When monoclinic Y2Re2CSi2 in C2/m, no. 12 (under 3 GPa pressure) is calculated with r2SCAN, the calculated VBM–CBM gap is 0.00 eV.

We ran HSE06 on monoclinic Sc6Zr3SO2 in C2/m, no. 12 and found that its calculated VBM–CBM gap is 0.00 eV.

Experiment gives unstrained NbO (Pm-3m) a band gap of 0 eV (a metal, no gap). When cubic NbO in Pm-3m, no. 221 (applied [001]–[110] shear of +6.75%) is calculated with HSE06, the calculated VBM–CBM gap is 0.00 eV.

In the lab, unstrained RbZn4As3 (P4/mmm) shows a band gap of 0.58 eV (polycrystal, Arrhenius fit of intrinsic resistivity above 595 K). When tetragonal RbZn4As3 in P4/mmm, no. 123 (biaxially strained by -0.5% in the (001) plane) is calculated with HSE06, the calculated VBM–CBM gap is 0.72 eV.

When cubic K2VBr6 in Fm-3m, no. 225 (collinear AFM, moments changing sign from one (001) plane to the next) is calculated with HSE06, the calculated VBM–CBM gap is 1.65 eV.

When orthorhombic WRuCoSi3 in Pmm2, no. 25 is calculated with PBEsol, the calculated VBM–CBM gap is 0.00 eV.

When VCu6In in P4/mmm (on the lattice of VPd6In) is calculated with LDA, the calculated VBM–CBM gap is 0.00 eV.

We ran MVS on tetragonal NbTiPt6 in P4/mmm, no. 123 and found that its calculated VBM–CBM gap is 0.00 eV.